DFT results

ordered Cs0.5Na0.5Tl3Sr6O8 in P3m1, #156 | r2SCAN+rVV10 | density: 6.33 g/cm³ | energy above competing phases: 3 meV/atom | cohesive energy: 4.69 eV/atom
AgAlSeS in Pna2_1, #33 | r2SCAN+rVV10 | formation energy: -0.81 eV per atom
alpha-CuAlCl4 | derived from HSE06, and from the study of self-trapping (r2SCAN, with the carrier's self-interaction removed), with any spin-orbit correction | theoretical band gap, with any spin-orbit shift, less the depth of the self-trapped hole's level: 3.73 eV
B5O6Br3 in R-3c, #167 | HSE | theoretical band gap: 4.85 eV
CuTe2O4Br in Pca2_1, #29, substitutional Sb on the Te site (Sb_Te) | r2SCAN+rVV10, against HSE06's band edges | defect's donor level, below the conduction-band bottom: 2.20 eV | dopant acceptor level above the valence-band top: 1.02 eV | defect's deepest level, from the nearer band edge: 1.02 eV
SrY2Sc2Si2S in P4/nmm, #129, compare: mixture | LDA against the same mixture relaxed again | energy in LDA above the mixture of its competing phases: 20 meV per atom
Ba4Te3 in R-3m, #166 | r2SCAN+rVV10 | formation energy: -1.77 eV per atom
Zr3Mo2Ga3B in P63/mcm, (21-30) surface | GGA-PBEsol | work function: 4.41 eV
TlSbO2 in C2/c, #15 | r2SCAN+rVV10 | magnetic moment: 0.00 μB per atom
ordered Hf0.5Zr0.5Au in P4mm, #99 | r²SCAN | formation energy: -0.59 eV per atom
RaPd5 in Pnma, #62 | r²SCAN | shear modulus: 28 GPa | Young's modulus: 76 GPa
Hf5Pd25Te8 in I4/m | r²SCAN | volume: 21.2 Å³ per atom
Mg5Tl2In12Si5As4P20 in I-4, #82 | r²SCAN | shear modulus: 33 GPa | Young's modulus: 86 GPa
Co2CuTe in P-3m1, #164 | r²SCAN | formation energy: 0.01 eV per atom
Y3NiSb3 in P3m1, #156 | r²SCAN | theoretical band gap: 0.00 eV
Sr4CuO6 in C2/c, #15 | r²SCAN | magnetic moment: 0.00 μB per atom
SmMnSi2 in Cmcm, #63 | r²SCAN (remark: 4f moments left out) | magnetic moment: 0.00 μB per atom; vs experimental value: net moment 0.475 μB/atom (extrapolated to infinite field, at 4.2 K, by magnetic measurements, on a polycrystal)
CsRbPt in P63/mmc | r2SCAN+rVV10 | volume: 34.1 Å³ per atom
calcium ferrite-type MgAl2O4 in Pnma, #62 | G₀W₀@r2SCAN | theoretical band gap by G0W0: 8.84 eV
TiNi15Cu14H16 in P1 | r²SCAN | theoretical band gap: 0.00 eV
SnMoO4F2 in P-1 | HSE | theoretical band gap: 4.31 eV
cubic perovskite AgMgF3 | evGW0 from r2SCAN | least direct gap by evGW0: 7.15 eV
Sc4GeS2(023) surface in Cmcm, #63 | r2SCAN+rVV10 | surface energy: 1.26 J/m²
Li2HgS2 in C2/m | HSE | theoretical band gap: 3.03 eV